Benchmark for MnRhAs (P-62m)

### Lattice constant c
| source | value | notes |
|---|---|---|
| r2SCAN | 3.697 Å | calculated |
| PBEsol | 3.59 Å | calculated |
| experiment | 3.715 Å | single crystal, neutron diffraction |
| experiment | 3.714 Å | diffraction |

### Lattice constant a
| source | value | notes |
|---|---|---|
| PBEsol | 6.412 Å | calculated |
| r2SCAN | 6.506 Å | calculated |
| experiment | 6.482 Å | diffraction |

### Volume
| source | value | notes |
|---|---|---|
| r2SCAN+rVV10 | 14.83 Å³/atom | calculated |
| PBEsol | 14.15 Å³/atom | calculated |
| PBE | 14.77 Å³/atom | calculated |
| PET-OMat-S (machine-learned potential) | 14.96 Å³/atom | calculated |
| r2SCAN | 15.01 Å³/atom | calculated |
| experiment | 15.02 Å³/atom | diffraction |

### Bulk modulus
| source | value | notes |
|---|---|---|
| r2SCAN | 147 GPa | calculated |
| r2SCAN+rVV10 | 153 GPa | calculated |
| experiment | 117.2 GPa | high-pressure X-ray diffraction |